{"compound": "Mn2CoGaN", "space_group": "P4/mmm", "method": "PBEsol", "density of electronic states g(E) within roughly 0.2 eV on either side of the Fermi level [states/eV per atom]": 0.860, "spin polarization near the Fermi level [%]": 5.72, "largest single-site spin moment (m_max) [μ_B]": 1.465}
{"compound": "cubic intermetallic Li2TlIn", "space_group": "F-43m, cubic", "method": "AM05", "density of electronic states g(E) within roughly 0.2 eV on either side of the Fermi level [states/eV per atom]": 0.227, "mean carrier speed at the Fermi energy [10⁵ m/s]": 7.670}
{"compound": "hexagonal AlB5N6", "space_group": "P-6m2, hexagonal", "method": "r2SCAN+D3(BJ)", "theoretical band-gap energy [eV]": 3.93}
{"compound": "Zr4CN3", "space_group": "Pm-3m", "system": "-1.5% biaxial strain in the (001) plane", "method": "PBEsol", "density of electronic states g(E) within roughly 0.2 eV on either side of the Fermi level [states/eV per atom]": 0.282, "mean in-plane stress (negative in compression) [GPa]": -10.54}
{"compound": "cubic Rb2KCrF6", "method": "r²SCAN", "largest single-site spin moment (m_max) [μ_B]": 2.844}
{"compound": "Rb2VWO6", "space_group": "P4/mmm", "method": "PBE+U", "atomic volume [Å³/atom]": 13.1}
{"compound": "Ca2TiMnO6", "space_group": "P4/mmm", "method": "PET-OMat-S (machine-learned potential)", "atomic volume [Å³/atom]": 11.3}
{"compound": "monoclinic B3N2P", "space_group": "Cm, monoclinic", "method": "TPSS", "remark": "doubtful: it includes the strain energy of another functional's geometry", "formation energy [eV/atom]": -0.48}
{"compound": "rhombohedral ZnCdC2O6", "space_group": "R-3, rhombohedral", "method": "PBEsol", "atomic volume [Å³/atom]": 10.4}
{"compound": "orthorhombic intermetallic CoAg3", "space_group": "Cmmm, orthorhombic", "method": "r²SCAN", "theoretical band-gap energy [eV]": 0.00}
{"compound": "monoclinic Nb2S5 (niobium sulfide)", "space_group": "P2/m, monoclinic", "system": "7.5 GPa", "method": "r²SCAN", "remark": "doubtful: it includes the strain energy of another functional's geometry", "ΔH relative to I4/mmm [meV per atom]": -510.8}
{"compound": "triclinic WMoTeSe3", "space_group": "P1, triclinic", "system": "uniaxial strain ∥ [001]: +1%", "method": "rVV10", "remark": "doubtful: it relaxed to a cell whose proportions differ from the given one's by over 8%", "orientationally averaged effective hole mass (harmonic average) [m_e]": 1.049, "strain energy per atom [meV per atom]": 0.967, "uniaxial stress σ (positive in tension) [GPa]": 1.361}
{"compound": "spinel tin nitride", "space_group": "Fd-3m, cubic", "observed": "density 7.42 g/cm³ (γ, spinel), a = 9.037 Å (γ, spinel)", "method": "PBEsol", "crystal density [g/cm³]": 7.407, "average nearest-neighbor distance [Å]": 2.122, "cell parameter a [Å]": 9.042, "smallest separation between any tin atom and another atom [Å]": 2.098}
{"compound": "orthorhombic Cs2CdSnBr5Cl", "space_group": "Amm2, orthorhombic", "system": "cell parameters taken from Cs2PbSnBr5Cl", "method": "HSE06@PBE", "theoretical band-gap energy [eV]": 1.49}
{"compound": "SnSiO4", "space_group": "Cmmm", "system": "+6.75% shear strain between [100] and [010]", "method": "PBEsol", "average nearest-neighbor distance [Å]": 1.841, "d_min(Sn–first shell) [Å]": 2.021, "longest Sn–neighbour distance in the first coordination sphere [Å]": 2.085}
{"compound": "cubic cobalt (Co)", "space_group": "Fm-3m, cubic", "observed": "Co (cubic close-packed (fcc), nanocrystalline, Fm-3m): ordered moment 1.8 μB (film, 21.6 nm, for Co, 300 K, SQUID magnetometry)", "method": "PBE+D2", "density of electronic states g(E) within roughly 0.2 eV on either side of the Fermi level [states/eV per atom]": 1.117, "mean carrier speed at the Fermi energy [10⁵ m/s]": 3.888, "spin polarization near the Fermi level [%]": -73.51, "largest single-site spin moment (m_max) [μ_B]": 1.737}
{"compound": "tetragonal CsLaMoO5 (cesium lanthanum molybdenum oxide)", "space_group": "P4/nmm, tetragonal", "method": "PET-MAD-S 1.6 (machine-learned potential)", "VRH shear modulus G [GPa]": 11.24, "Hill-averaged Young's modulus [GPa]": 30.60, "stiffness matrix element C11 [GPa]": 103.7, "stiffness matrix element C12 [GPa]": 31.52, "stiffness matrix element C13 [GPa]": 17.02, "stiffness matrix element C33 [GPa]": 37.31}
{"compound": "cubic Cs2HgS (cesium mercury sulfide)", "space_group": "Fm-3m, cubic", "method": "PBEsol", "orientationally averaged effective hole mass (harmonic average) [m_e]": 0.992, "VRH shear modulus G [GPa]": 8.48, "Hill-averaged Young's modulus [GPa]": 21.99, "stiffness matrix element C11 [GPa]": 24.83, "stiffness matrix element C12 [GPa]": 14.67}
{"compound": "rhombohedral In3AlO6 (indium aluminum oxide)", "space_group": "R3, rhombohedral", "system": "+1.5% strain along the [1-100] axis, no transverse cell relaxation", "method": "PBEsol", "remark": "doubtful", "orientationally averaged effective hole mass (harmonic average) [m_e]": 2.772}
{"compound": "monoclinic GeSiO4", "space_group": "P21, monoclinic", "system": "uniaxial strain ∥ [001]: +0.8%", "method": "RPBE+D3", "orientationally averaged effective hole mass (harmonic average) [m_e]": 2.709}
{"compound": "Al3NP2", "space_group": "P3m1", "method": "PBE", "remark": "doubtful: the gap is so narrow that the bands may be crossed or inverted", "theoretical minimum vertical band gap [eV]": 0.100}
{"compound": "CaCdCl4", "system": "sheet", "method": "r²SCAN", "E_vac − E_VBM [eV]": 8.40}
{"compound": "monoclinic ZrTi3Si4 (zirconium titanium silicide)", "space_group": "P21/m, monoclinic", "system": "+2.25% strain along the [010] axis, no transverse cell relaxation", "method": "PBEsol", "strain energy per atom [meV per atom]": 6.209, "uniaxial stress σ (positive in tension) [GPa]": 5.765}
{"compound": "trigonal InGa3N3As", "space_group": "P3m1, trigonal", "system": "uniaxial strain ∥ [0001]: +1.2%", "method": "PET-OMAD-S (machine-learned potential)", "atomic volume [Å³/atom]": 15.0}
{"compound": "PbBi2Se4 (lead bismuth selenide)", "system": "free-standing 2D crystal", "method": "r²SCAN", "cell parameter a [Å]": 4.208, "average nearest-neighbor distance [Å]": 2.946, "thickness between the outermost atoms [Å]": 10.60, "d_min(Pb–first shell) [Å]": 3.059, "longest Pb–neighbour distance in the first coordination sphere [Å]": 3.059}
{"compound": "cubic cesium lithium molybdate", "observed": "highest zone-centre phonon 925 cm⁻¹ (single crystal, stimulated Raman scattering)", "method": "r²SCAN", "remark": "without LO-TO splitting", "maximum zone-center phonon frequency (no LO-TO splitting) [1/cm]": 962}
{"compound": "trigonal ZrSSe", "space_group": "P3m1, trigonal", "method": "LDA", "remark": "doubtful: it includes the strain energy of another functional's geometry", "formation energy [eV/atom]": -1.56}
{"compound": "ZrTe2", "space_group": "P-3m1", "system": "at 6 GPa", "method": "PBE+D3(BJ)", "remark": "without LO-TO splitting", "maximum zone-center phonon frequency (no LO-TO splitting) [1/cm]": 252}
{"compound": "tetragonal Cd5S2SeTe2", "space_group": "I-4m2, tetragonal", "method": "PET-OMAD-S (machine-learned potential)", "bulk modulus B0 [GPa]": 49}
{"compound": "YInAlN3", "space_group": "Amm2", "method": "PET-OMat-S (machine-learned potential)", "atomic volume [Å³/atom]": 12.7}
{"compound": "hexagonal CrVS4 (chromium vanadium sulfide)", "space_group": "P-6m2, hexagonal", "method": "vdW-DF-C09", "formation energy [eV/atom]": -1.07}
{"compound": "BaAlS2F", "space_group": "P4/mmm", "method": "revPBE", "formation energy [eV/atom]": -1.91}